PET-OMAD-S (machine-learned potential) run on ScAlN2 (P-4m2) finished: direction-averaged lattice contribution to the thermal conductivity at 300 K = 94.92 W m⁻¹ K⁻¹, lattice thermal conductivity perpendicular to the c axis at 300 K = 109.2 W m⁻¹ K⁻¹, lattice thermal conductivity parallel to c (300 K) = 66.32 W m⁻¹ K⁻¹, average lattice thermal conductivity of the isotopically pure crystal at 300 K = 95.00 W m⁻¹ K⁻¹
PET-OMAD-S (machine-learned potential) run on orthorhombic FeS2, at 15 GPa finished: direction-averaged lattice contribution to the thermal conductivity at 300 K = 104.6 W m⁻¹ K⁻¹, average lattice thermal conductivity of the isotopically pure crystal at 300 K = 112.6 W m⁻¹ K⁻¹; vs experiment: FeS2 (Pa-3) at ambient pressure: thermal conductivity 48 W/(m K) (300 K, steady-state longitudinal heat flow)
PBEsol run on AlAs (aluminum arsenide) finished: direction-averaged lattice contribution to the thermal conductivity at 300 K = 72.71 W m⁻¹ K⁻¹, average lattice thermal conductivity of the isotopically pure crystal at 300 K = 72.71 W m⁻¹ K⁻¹; vs experiment: thermal conductivity 91 W/(m K) (zincblende, 298 K)
PET-OMAD-S (machine-learned potential) run on Na2Te (sodium telluride) (Fm-3m, #225), at 3 GPa finished: direction-averaged lattice contribution to the thermal conductivity at 300 K = 5.875 W m⁻¹ K⁻¹, average lattice thermal conductivity of the isotopically pure crystal at 300 K = 5.988 W m⁻¹ K⁻¹
PBEsol run on c-BN, at 12 GPa finished: direction-averaged lattice contribution to the thermal conductivity at 300 K = 1044 W m⁻¹ K⁻¹, average lattice thermal conductivity of the isotopically pure crystal at 300 K = 2142 W m⁻¹ K⁻¹; vs experiment: BN (F-43m) at ambient pressure: thermal conductivity 760 W/(m K) (300 K)
PET-MAD-S 1.6+D3(BJ) (machine-learned potential) run on 2H-MoSSe (P63mc, #186), +2% biaxial strain in the (0001) plane finished: direction-averaged lattice contribution to the thermal conductivity at 300 K = 37.46 W m⁻¹ K⁻¹, lattice thermal conductivity perpendicular to the c axis at 300 K = 55.20 W m⁻¹ K⁻¹, lattice thermal conductivity parallel to c (300 K) = 1.980 W m⁻¹ K⁻¹, average lattice thermal conductivity of the isotopically pure crystal at 300 K = 42.30 W m⁻¹ K⁻¹
PBEsol run on GaP (gallium phosphide) finished: direction-averaged lattice contribution to the thermal conductivity at 300 K = 102.1 W m⁻¹ K⁻¹, average lattice thermal conductivity of the isotopically pure crystal at 300 K = 114.2 W m⁻¹ K⁻¹; vs experiment: thermal conductivity 77 W/(m K) (zincblende, 298 K)
PET-OMat-S (machine-learned potential) run on rocksalt MgS, -1% biaxial strain in the (001) plane finished: direction-averaged lattice contribution to the thermal conductivity at 300 K = 16.91 W m⁻¹ K⁻¹, lattice thermal conductivity perpendicular to the c axis at 300 K = 17.59 W m⁻¹ K⁻¹, lattice thermal conductivity parallel to c (300 K) = 15.55 W m⁻¹ K⁻¹, average lattice thermal conductivity of the isotopically pure crystal at 300 K = 17.68 W m⁻¹ K⁻¹
PET-OMAD-S (machine-learned potential) run on NaCuO2 (sodium copper oxide) (C2/m, #12) finished: direction-averaged lattice contribution to the thermal conductivity at 300 K = 13.69 W m⁻¹ K⁻¹, average lattice thermal conductivity of the isotopically pure crystal at 300 K = 13.78 W m⁻¹ K⁻¹
PET-OMAD-S (machine-learned potential) run on 3C-SiC finished: direction-averaged lattice contribution to the thermal conductivity at 300 K = 480.3 W m⁻¹ K⁻¹, average lattice thermal conductivity of the isotopically pure crystal at 300 K = 559.3 W m⁻¹ K⁻¹; vs experiment: thermal conductivity 4.9 W/(cm K) (β)
PBEsol run on GaBAs2 (R3m, #160) (remark: doubtful) finished: direction-averaged lattice contribution to the thermal conductivity at 300 K = 42.22 W m⁻¹ K⁻¹, lattice thermal conductivity perpendicular to the c axis at 300 K = 44.63 W m⁻¹ K⁻¹, average lattice thermal conductivity of the isotopically pure crystal at 300 K = 43.41 W m⁻¹ K⁻¹
PET-OMAD-S (machine-learned potential) run on half-Heusler YPtSb, at 0.5 GPa finished: direction-averaged lattice contribution to the thermal conductivity at 300 K = 6.659 W m⁻¹ K⁻¹, average lattice thermal conductivity of the isotopically pure crystal at 300 K = 6.687 W m⁻¹ K⁻¹